Within LDA, a (11-20) slab of GaIn2SbAs2 (P3m1, no. 156) (6.6 Å thick film) is found to have an ionization potential (IP) of 5.04 eV.
Within MACE-MPA-0 (machine-learned potential), a (010) slab of AgMo (P21/m, no. 11) (6.1 Å thick film) is found to have a surface energy σ of 1.55 J/m².
Within PET-MAD-S 1.6+D3(BJ) (machine-learned potential), a sheet of Sb2Se2Te (R3m) (3 layers) is found to have an energy of cleavage of 0.38 J/m².
A (100) slab of MoW2Si6 (C2/m, no. 12) (17.8 Å thick film) was studied in PBE, where its vacuum work function equals 4.75 eV.
Within PBE, a (010) slab of Ti2ZrN3 (Immm, no. 71) (8.8 Å thick film) is found to have a surface energy σ of 1.28 J/m².
ScAlO3 (C2/m) was studied in PBE, where its E_form equals -3.17 eV/atom.
Within PBEsol, a (11-20) slab of AlGaO3 (R-3, no. 148) (4.9 Å thick film) is found to have a calculated Eg^dir of 2.141 eV. In the lab, AlGaO3 (alloy, R-3c) shows a band gap of 6.45 eV (film, XPS energy-loss onset).
Within PBEsol, a film, in (110) orientation, of AlN (~9 Å thick, outermost Al replaced by In) is found to have an average nearest-neighbor distance of 2.003 Å, a vertical height h between the lowest and highest atoms of 7.758 Å and a substituent–host nearest-neighbor distance in the film of 2.050 Å.